DFT results

DFT-LDA run on HfNbSe4 (#10), 2D form, 1 layer finished: work function = 5.2 eV
r2SCAN meta-GGA run on WGe (#198), (001) surface, 5.0 Å film finished: work function = 4.6 eV
DFT-LDA run on YTaSe6 (#6), 2D form, 2 layers (remark: doubtful) finished: work function = 5.7 eV
DFT-LDA run on ScBC (P63/mmc), (11-20) surface, 4.4 Å film finished: work function = 3.6 eV
DFT (PBE) run on CoAuSb4 (#10), (110) surface, 6.3 Å film finished: work function = 4.4 eV
DFT-LDA run on niobium diselenide (#194), 2D form, 5 layers finished: work function = 5.9 eV; vs experiment: NbSe2 (P63/mmc): work function = 5.9 eV
DFT (PBE) run on ScInN2 (#123), (110) surface, 4.6 Å film finished: work function = 3.9 eV
DFT (PBE) run on PtNiGeSi (#11), (010) surface, 5.4 Å film finished: work function = 4.7 eV
RPBE run on HfSnS2Se2 (#6), 2D form, 2 layers (remark: doubtful) finished: work function = 5.7 eV
DFT (PBE) run on Zr2NbN3 (Immm), (010) surface, 4.5 Å film finished: work function = 2.6 eV
DFT (PBE) run on Hf3ZrN4 (#44), (100) surface, 7.9 Å film finished: work function = 3.9 eV
HSEsol run on marcasite-type ruthenium diantimonide, (100) surface, 6.0 Å film (remark: doubtful: the step to a band edge, which was taken from another method's bands, may not hold here) finished: work function = 4.8 eV
DFT (PBEsol) run on vanadium carbide, (001)-oriented film, about 8 Å thick finished: work function = 4.3 eV
PBE+D4 run on beta-strontium disilicide (#141), (110) surface, 4.7 Å film finished: work function = 2.9 eV
DFT (PBEsol) run on ZrMoP2 (#44), (010) surface, 6.8 Å film finished: work function = 4.6 eV
DFT (PBE) run on HfTiGe2Si2 (#22), (110) surface, 4.4 Å film finished: work function = 4.5 eV
DFT (PBEsol) run on silver indium telluride (#166), (11-20) surface, 8.4 Å film finished: work function = 4.8 eV
r²SCAN+rVV10 run on mercury telluride (#119), (100) surface, 5.9 Å film finished: work function = 5.1 eV; vs experiment: HgTe (F-43m): work function = 5.9 eV
DFT (PBEsol) run on Co2GeSi (#4), (100) surface, 9.1 Å film finished: work function = 4.6 eV
DFT (PBEsol) run on orthorhombic copper germanium selenide, (010) surface, 17.8 Å film finished: work function = 4.5 eV
DFT-LDA run on PbSiO4 (Pmn21), (100) surface, 4.5 Å film finished: work function = 7.5 eV
DFT (PBE) run on BaCa5 (#12), (010) surface, 12.0 Å film finished: work function = 2.8 eV
DFT (PBEsol) run on palladium disulfide (#61), (100) surface, 8.3 Å film finished: work function = 5.4 eV
r2SCAN meta-GGA run on MnFe2Ni3 (Pmmm), (110) surface, 6.1 Å film finished: work function = 4.8 eV